First-principles data

With M06, we obtain for gallium aluminum nitride (Ga₂AlN₃) (space group Imm2) (+2% (001) biaxial strain, out-of-plane dimension fixed) a computed Eg (direct) of 4.109 eV. Experiment gives Ga2AlN3 (alloy, P63mc) a band gap of 4.09 eV (film, photoluminescence peak).
With DFT-HSE06, we obtain for KSnS3 (space group P-1) (-4.5% biaxial strain in the (001) plane, other dimensions held) a computed Eg (direct) of 2.730 eV.
Calculations on antiperovskite Sr₃NSb with MS2 yield a computed Eg (direct) of 0.456 eV. Experiment gives Sr3NSb (Pm-3m) an optical gap of 1.15 eV (at an unstated temperature, by diffuse reflectance, on a powder).
Calculations on TiSiC2 (space group P-4m2) (+2% uniaxial strain along [001]) with DFT-r2SCAN yield a computed Eg (direct) of 0.405 eV.
With DFT-HSE06, we obtain for barium gallium hydride (BaGaH₅) (space group F4̄3m) a computed Eg (direct) of 3.721 eV.
Calculations on HgAlTlSnBr₄ (space group Cm) with DFT-r2SCAN yield a computed Eg (direct) of 1.361 eV.
With WC, we obtain for Cd₆SSe₅ (space group P3m1) a computed Eg (direct) of 0.482 eV.
With DFT-r2SCAN, we obtain for NiAs-type magnesium telluride (biaxially strained by -3% in the (112̄0) plane) a computed Eg (direct) of 2.633 eV. When unstrained MgTe (F-43m) is measured, the band gap is 3.5 eV (quoted in the Experimental column of Table 1).
Calculations on HgZnSeS (space group Cc) with DFT-HSE06 yield a computed Eg (direct) of 1.224 eV.
Calculations on aluminum telluride (Al₂Te₅) (space group Cmc2₁) (biaxially strained by +1% in the (001) plane) with r2SCANh+SOC yield a computed Eg (direct) of 1.691 eV.
With HSE06+D3, we obtain for 2H beta-gallium(II) selenide a computed Eg (direct) of 1.952 eV. Experiment gives it a smallest direct gap of 1.97 eV (powder, diffuse reflectance).
With DFT-HSE06, we obtain for Ca4TeSe3 (space group R-3m) a computed Eg (direct) of 3.195 eV.
Calculations on Ag₂P₂O₇ (space group C2/m) (shear strain of +2.25% between the [001] and [010] directions) with DFT-HSE06 yield a computed Eg (direct) of 0.722 eV, a strain energy per atom of 0.816 meV/atom and a τ of 0.894 GPa.
With r2SCAN+D3(BJ), we obtain for HfPtS₂Se₂ (space group P3̄m1) a computed Eg (direct) of 1.294 eV.
With DFT-HSE06, we obtain for Pb₆SSe₄Te (space group P3m1) a computed Eg (direct) of 0.826 eV.
With TASK, we obtain for magnesium copper indium sulfide (MgCu₂In₂S₅) (space group Cm) (biaxially strained by +1.5% in the (010) plane) a computed Eg (direct) of 0.816 eV.
With DFT-HSE06, we obtain for Te (space group P3121) (at 0.5 GPa) a computed Eg (direct) of 0.834 eV. In experiments on Te (P3121) at ambient pressure, the band gap is 0.34 eV (300 K).
With GLLB-SC, we obtain for gallium aluminum phosphide (GaAl₅P₆) (space group P4̄m2) (under 4 GPa) a computed Eg (direct) of 2.605 eV.
With DFT-PBEsol, we obtain for A-type yttria (space group P3̄m1) (biaxially strained by +1.6% in the (0001) plane) a computed Eg (direct) of 4.506 eV. When unstrained Y2O3 (Ia-3) is measured, the band gap is 5.6 eV (approximate).
With DFT (LDA), we obtain for InHSe (space group P-1) (remark: doubtful: it relaxed to a cell whose proportions differ from the given one's by over 8%) a computed Eg (direct) of 1.130 eV.
Calculations on Ca3WO6 (space group C2/m) (+3% uniaxial strain along [100]) with DFT-HSE06 yield a computed Eg (direct) of 4.555 eV.
Calculations on InAl₂P₂As (space group I4̄m2) (in the unit cell of GaAl₂P₂As) with PBEsol+D3(BJ) yield a computed Eg (direct) of 1.562 eV.
With HSEsol, we obtain for magnesium mercury oxide (Mg₃HgO₄) (space group P3m1) a computed Eg (direct) of 1.374 eV.
With DD-r2SCANH, we obtain for beta-gallium(III) nitride a computed Eg (direct) of 3.475 eV. Experimentally, GaN (F-43m) has a band gap of 3.3 eV (cubic).
Calculations on InAl₂B₂N₅ (space group Imm2) (+3% strain applied along the [001] axis) with DFT-HSE06 yield a computed Eg (direct) of 3.340 eV, a strain energy per atom of 9.486 meV/atom and a uniaxial stress σ (positive in tension) of 11.38 GPa.
With HSE06+D3(BJ), we obtain for ClF3 (space group Cmc21) a computed Eg (direct) of 4.760 eV.
Calculations on α-vanadium(V) oxide (space group Pmmn) with r2SCAN+D3(BJ) yield a computed Eg (direct) of 2.405 eV. Experiment gives it a smallest direct gap of 2.3 eV (powder, diffuse reflectance).
Calculations on CdBeSSe (space group Pmn21) (+2.4% biaxial strain in the (001) plane) with r2SCAN+D4 yield a computed Eg (direct) of 2.418 eV.
Calculations on indium aluminum sulfide (In₃AlS₆) (space group R3) with DFT-HSE06 yield a computed Eg (direct) of 2.140 eV and a mh* (harmonic average over directions) of 0.658 mₑ.
Calculations on anti-Ruddlesden–Popper Ca₄As₂O (in the unit cell of Ca₄P₂O) with HSEsol yield a computed Eg (direct) of 2.147 eV.
Calculations on intermetallic SrMg₂Bi₂ (space group I4/mmm) (biaxially strained by -2% in the (001) plane) with QSGW yield a computed Eg (direct) of 0.938 eV.
With DFT-HSE06, we obtain for scandium gallium aluminum nitride (Sc₂Ga₂AlN₅) (space group R3m) a computed Eg (direct) of 3.587 eV.